Compound	Space group	Case	Functional	Remark	Result	experimental value
Sn3As2SeS5	No. 1	-	PET-OMAD-S (machine-learned potential)	-	mean atomic volume 24.9 Å³ per atom	-
In6LuScO2	No. 225	same cell size and shape as Y6LuScO2	r2SCAN	without LO-TO splitting	highest Γ-point phonon frequency 189 cm^-1	-
In3AlAs2Sb2	No. 35	-	HSE06	-	calculated bandgap energy 0.53 eV	-
Ga2Al2PBi3	No. 160	-	PBEsol	-	mean atomic volume 28.8 Å³ per atom	-
MgCdHg2Se4	I-42m	+1.6% uniaxial strain along [100]	LDA	-	mean atomic volume 27.5 Å³ per atom	-
CaMgC4	No. 65	-	HSE06	doubtful: it includes the strain energy of another functional's geometry	mixing energy relative to MgC2 and CaC2 in the P42/mnm structure 10.20 meV per atom	-
AgCNSe	No. 58	same cell size and shape as AgCNS	HSE06	-	mean distance to the closest neighbouring atom 1.579 Å; mean radius of the first coordination shell around the selenium site 1.808 Å	-
CaNiZnAl2	No. 107	-	r2SCAN	-	D(E) averaged from about 0.2 eV below to about 0.2 eV above EF 0.536 states/eV per atom; Voigt–Reuss–Hill shear modulus 34.50 GPa; polycrystalline Young's modulus (Hill) 90.07 GPa; elastic constant C11 110.2 GPa; elastic constant C12 52.04 GPa; elastic constant C13 64.15 GPa	-
Sr2MgGa7	No. 21	-	optB86b-vdW	-	D(E) averaged from about 0.4 eV below to about 0.4 eV above EF 0.296 states/eV per atom	-
ordered LaAl0.5Ga0.5	No. 38	-	MACE-MPA-0 (machine-learned potential)	doubtful: the cell is unstable against strain in DFT	B0 37 GPa	-
PbWF6	No. 225	-	PBEsol	-	min. optical phonon freq. at Γ (imag. as negative) -27.18 cm^-1	-
Nb6W	C2/m	-	optB86b-vdW	-	D(E) averaged from about 0.2 eV below to about 0.2 eV above EF 1.267 states/eV per atom	-
ZrIrPdAl	No. 216	-	LDA	-	ΔHf -0.86 eV/atom	-
Ca2SnSe3	No. 164	-	PBEsol	doubtful	static k value 24.6	-
Li2LaYTe4	P2/m	-	PET-MAD-S 1.6 (machine-learned potential)	-	ΔHf -1.58 eV/atom	-
Au2CuVTe4	P-42m	-	PET-MAD-S 1.6 (machine-learned potential)	-	mean atomic volume 28.6 Å³ per atom	-
potassium hexafluorophosphate	No. 148	-	r2SCAN	doubtful: two programs disagree under PBEsol	static k value 4.9	-
Hf2V3Cr	R-3m	-	HSE12s	-	mean atomic volume 15.7 Å³ per atom	-
BeCu2Cl4	No. 121	at 16 GPa	LDA	-	mean atomic volume 14.6 Å³ per atom	-
nisbite (nickel diantimonide)	-	-	r2SCAN	-	D_calc 7.914 g/cm^3; mean distance to the closest neighbouring atom 2.542 Å; lattice parameter a 5.185 Å; cell parameter along the b axis 6.312 Å; c 3.875 Å; Sb-site bond length averaged over the 4 nearest neighbours 2.646 Å	density 7.979 g/cm³ (marcasite, 298 K), a = 5.182, b = 6.317, c = 3.84 Å (diffraction, on the paper's own axes)
Li2MnSnSe4	I-4	+1.5% biaxial strain in the (001) plane	SevenNet-l3i5 (machine-learned potential)	-	mean atomic volume 26.5 Å³ per atom	-
BaYCu2Ge2	No. 164	-	MS2	-	calculated bandgap energy 0.00 eV	-
Zn7S4Se3	No. 160	-	PBEsol	-	hole effective mass (harmonic mean over directions) 0.369 m0; Voigt–Reuss–Hill shear modulus 31.55 GPa; polycrystalline Young's modulus (Hill) 82.59 GPa; elastic constant C11 116.9 GPa; elastic constant C12 54.53 GPa	-
ordered Cd0.8Hg0.2Te	No. 160	-	PET-MAD-S 1.6 (machine-learned potential)	-	Voigt–Reuss–Hill shear modulus 8.82 GPa; polycrystalline Young's modulus (Hill) 24.53 GPa; elastic constant C11 53.81 GPa; elastic constant C12 31.17 GPa; elastic constant C13 26.87 GPa; elastic constant C33 57.67 GPa	-